DFT results

formula	symmetry	system	method	remark	result	measured
AlCr₃S₆	Pna2₁	-	r2SCAN meta-GGA	-	volume 18.0 Å3/atom	-
LaCrSb₃	Pbcm	-	r²SCAN+rVV10	-	largest local moment 3.17 μ_B; magnetization 0.00 T; abs(P(EF)) 0.0 %; energy of the lowest non-ferromagnetic order relative to the ferromagnetic state -40 meV per magnetic atom	ordered moment = 1.91 μB (single crystal, for Cr, 10 K, neutron diffraction), saturation moment per atom = 0.32 μB (orthorhombic Pbcm, single crystal, 2 K, magnetometry)
Ca₂CdZn₃	R-3m	-	r2SCAN meta-GGA	-	magnetic moment per atom 0.00 μB/atom	-
SrEuAs₂	P6₃/mmc	-	r2SCAN meta-GGA	-	largest local moment 6.76 μ_B; magnetization 0.00 T; abs(P(EF)) 0.0 %; energy of the lowest non-ferromagnetic order relative to the ferromagnetic state -6 meV per magnetic atom	-
RbZnSb	P63/mmc	-	r²SCAN+rVV10	-	density 4.59 g/cm3; E_hull (compound itself excluded from the hull) -95 meV per atom; atomisation energy per atom 2.26 eV atom⁻¹	-
SrAcTi₂O₆	Fm-3m	-	r²SCAN+U	-	largest local moment 0.36 μ_B; magnetization 0.09 T; abs(P(EF)) 97 %; energy of the lowest non-ferromagnetic order relative to the ferromagnetic state 8 meV per magnetic atom	-
TiVO4	Cm	-	r²SCAN+U	-	density 3.99 g/cm3; E_hull (compound itself excluded from the hull) 23 meV per atom	-
KCr4O8	I4/m	-	r²SCAN+U	-	largest local moment 2.00 μ_B; magnetization 0.75 T; abs(P(EF)) 100 %; energy of the lowest non-ferromagnetic order relative to the ferromagnetic state 23 meV per magnetic atom	saturation moment per atom = 0.68 μB
Li₂BeSiO₄	I-4	-	r2SCAN meta-GGA	-	magnetic moment per atom 0.00 μB/atom	-
CoV2O6	I4/mmm	-	r2SCAN meta-GGA	-	volume 26.6 Å3/atom	CoV2O6 (C2): volume = 11.12 Å³/atom (diffraction)
Zn2MnO3	P31m	-	r²SCAN+U	-	magnetic moment per atom 0.00 μB/atom	-
CdThSnBr₈	I-4	-	HSE06 hybrid DFT	-	calculated direct band gap 3.94 eV	-
LaPtAl	P2₁/m	temperature: 1200	PET-MAD, by classical dynamics at 300 K	-	linear CTE at 300 K (MD, universal potential) 14.7 ppm/°C	-
LiMnCrCl₆	R3	-	r2SCAN meta-GGA	-	energy of the lowest non-ferromagnetic order relative to the ferromagnetic state -15 meV per magnetic atom	-
Na2CrO4	Cmcm	-	r2SCAN meta-GGA	-	enthalpy of formation -2.06 eV atom⁻¹	formation enthalpy = -319.8 kcal/mol, or -1.981 eV/atom (298 K)
ThPdSn	P6₃mc	-	r2SCAN meta-GGA	-	volume 25.6 Å3/atom	-
AgCNO	Cmcm	-	HSE06 hybrid DFT	-	calculated direct band gap 3.60 eV	-
Na2Mn9O18	Pbam	-	r²SCAN+U	-	calculated bandgap energy 0.93 eV	-
LaWN3	Pnma	-	r2SCAN meta-GGA	-	volume 12.7 Å3/atom	-
ZnFeGe₂O₆	C2/c	-	r²SCAN+U	-	volume 11.3 Å3/atom	-
CoReO4Br	R3m	-	r2SCAN meta-GGA	the magnetic order is undecided	magnetic moment per atom 0.00 μB/atom	-
ScVN₂Cl₂	P2₁/m	-	DFT (PBE)	-	density 2.66 g/cm3; E_hull (compound itself excluded from the hull) 210 meV per atom; atomisation energy per atom 5.18 eV atom⁻¹	-
SrPtSb	P6₃/mmc	-	r2SCAN meta-GGA	-	density 8.23 g/cm3; E_hull (compound itself excluded from the hull) 10 meV per atom; atomisation energy per atom 4.41 eV atom⁻¹; electronic density of states at the Fermi level N(EF) 0.78 per eV per atom	-
Ce₂HfO₆	I4/mmm	-	r²SCAN+rVV10	-	volume 12.4 Å3/atom	-
Eu₂GeO₄	I4/mmm	-	r²SCAN+rVV10	-	density 8.22 g/cm3; atomisation energy per atom 5.61 eV atom⁻¹; electronic density of states at the Fermi level N(EF) 0.27 per eV per atom	-
Ba2Pd4H	F-43m	-	r2SCAN meta-GGA	-	enthalpy of formation -0.58 eV atom⁻¹	-
Sr₄Ni₃O₉	C2	-	r2SCAN meta-GGA	-	largest local moment 1.60 μ_B; magnetization 0.00 T; energy of the lowest non-ferromagnetic order relative to the ferromagnetic state -1 meV per magnetic atom	-
Y2HfO5	Cc	-	HSE06 hybrid DFT	-	enthalpy of formation -3.65 eV atom⁻¹	-
Zr₂N₂Se	P6₃/mmc	-	r2SCAN meta-GGA	-	−ΔE_rxn for O₂ uptake 6.56 eV per molecule; O₂ mass uptake (step 1) 18.4 %	-
RbKO	R-3m	-	HSE06 hybrid DFT	-	calculated direct band gap 3.16 eV	-
Li₂MnScO₄	P-1	-	r2SCAN meta-GGA	-	volume 9.4 Å3/atom	-
PdCrO₄	Cmcm	-	r²SCAN+rVV10	-	shear modulus G 16 GPa; Young's modulus 43 GPa	-